First-principles data

1. sodium orthovanadate (P-43m): vdW-DF mean atomic volume 16 Å³/atom
2. barium aluminum tantalate (Fm-3m): DFT (PBEsol) lowest ω_opt(Γ) (< 0 if imaginary) 135.1 cm-1, mean electronic dielectric constant ε∞ 4.704, isotropic average of the lattice thermal conductivity tensor at 300 K 8.741 W/(m K), Tr(κL)/3 at 300 K with zero isotopic mass variance 8.775 W/(m K), isotropically averaged refractive index n(λ → ∞) 2.169, extraordinary minus ordinary refractive index 0.000
3. Ga2InSb3 (Cmc21): PET-OMAD-S (machine-learned potential) mean atomic volume 30 Å³/atom
4. Ag2BrCl3 (Pm): HISS near-Fermi-level density of states (DOS, window half-width ≈ 0.4 eV) 0.572 states/eV per atom
5. Zn2MgTe3 (P-4m2): DFT (r2SCAN) mean atomic volume 30 Å³/atom
6. CaMgSi (P63mc): PET-OMAD-S (machine-learned potential) E_f -0.4 eV atom⁻¹
7. ZrLaBa2O6 (C2/m), at a pressure of 8 GPa: DFT (PBEsol) mean atomic volume 15 Å³/atom
8. Lu3O4Br (P4/mmm): DD-r2SCANH calculated direct band gap 3.886 eV
9. NiV3Ti2 (R-3m): hybrid DFT (HSE06) near-Fermi-level density of states (DOS, window half-width ≈ 0.2 eV) 0.629 states/eV per atom
10. AlB3N4 (Pm), uniaxial strain ∥ [001]: -1.5%, transverse dimensions constant: r2SCAN+rVV10 total energy per atom referenced to zero strain 2.426 meV/atom, uniaxial tensile stress (negative in compression) -6.219 GPa
11. Rh2OsNb (C2/m): hybrid DFT (HSE06) calculated band gap Eg 0.0 eV
12. Cs2HgSiSe4 (I-42m): DFT (r2SCAN) mean atomic volume 33 Å³/atom
13. AlAu2Zr (Immm): r2SCAN+SOC near-Fermi-level density of states (DOS, window half-width ≈ 0.4 eV) 0.310 states/eV per atom
14. AgAl5 (C2/m): HSE12s calculated band gap Eg 0.0 eV
15. ZrTa4 (P-1): DFT (PBEsol) near-Fermi-level density of states (DOS, window half-width ≈ 0.4 eV) 1.363 states/eV per atom, largest normal-mode wavenumber at the simulation cell's Brillouin-zone center 169.6 cm-1
16. GaCuBeTe3 (Cm): SevenNet-0+D3(BJ) (machine-learned potential) VRH shear modulus G 13.20 GPa, Hill Young's modulus EH 36.70 GPa, Poisson's ratio (Voigt–Reuss–Hill average) 0.390, polycrystalline longitudinal sound velocity 3.556 km s⁻¹, vt (polycrystal) 1.508 km s⁻¹, Debye temperature ΘD from the average sound velocity 173.5 K
17. Bi2CuAgS2Te2 (C2): optPBE-vdW directionally averaged hole effective mass (harmonic mean) 0.725 m0
18. In2NiCa (Cmcm): MACE-MPA-0 (machine-learned potential) E_f -0.4 eV atom⁻¹
19. Sc3C (R-3m): MACE-MPA-0 (machine-learned potential) lowest ω_opt(Γ) (< 0 if imaginary) 61.58 cm-1
20. ordered LiMg0.5Zn0.25Cd0.25As (I-42m): MN15-L directionally averaged hole effective mass (harmonic mean) 0.268 m0
21. Zn2AgSc (Fm-3m): hybrid DFT (HSE06) lowest ω_opt(Γ) (< 0 if imaginary) 124.7 cm-1
22. epsilon-bismuth(III) oxide, biaxially strained by -3% in the (100) plane: DFT (r2SCAN) b-axis length 12.31 Å, unit-cell parameter c 5.435 Å, mass density 8.718 g/cc, avg. NN distance rNN 2.110 Å, shortest bond length from Bi to its first coordination sphere 2.093 Å, longest Bi–neighbour distance in the first coordination sphere 2.481 Å [lab value: Bi2O3 (Pccn): a = 4.955, b = 12.73, c = 5.585 Å (293 K, diffraction, on the paper's own axes); unstrained Bi2O3 (α (bismite), P21/c): density = 9.371 g/cm³ (X-ray)]
23. Ti2Ge (P-62m): DFT (PBEsol) room-temperature resistivity 33 uOhm cm
24. Sr9Te2Se (C2/m): r2SCAN+SOC (remark: doubtful: it includes the strain energy of another functional's geometry) E_f -1.0 eV atom⁻¹
25. Na2KPOS3 (Cm): SevenNet-l3i5 (machine-learned potential) bulk modulus 22 GPa
26. AlRbSe2 (I4/mcm): DFT (LDA) mean atomic volume 26 Å³/atom
27. N2SeS2O2 (C2/c): rVV10 (remark: without LO-TO splitting) highest Γ-point phonon frequency 1119 cm-1
28. SnSrK2Te4 (I-42m), uniaxial strain ∥ [100]: +1.5%, transverse dimensions constant: DFT (PBEsol) (remark: doubtful) mean electronic dielectric constant ε∞ 7.243, isotropically averaged refractive index n(λ → ∞) 2.691
29. K5H4F (Immm): DFT (LDA) calculated band gap Eg 3.2 eV
30. TiMnAu4 (C2/m): DFT (r2SCAN) E_f -0.4 eV atom⁻¹
31. ordered Mg0.5Zn0.5O (Pmn21), biaxially strained by +1.6% in the (001) plane: DD-r2SCANH calculated band gap Eg 4.7 eV [lab value: Mg0.5Zn0.5O (alloy): band gap = 4.5 eV (film)]
32. AlHfSi (Fdd2): DFT (PBEsol) bulk modulus 124 GPa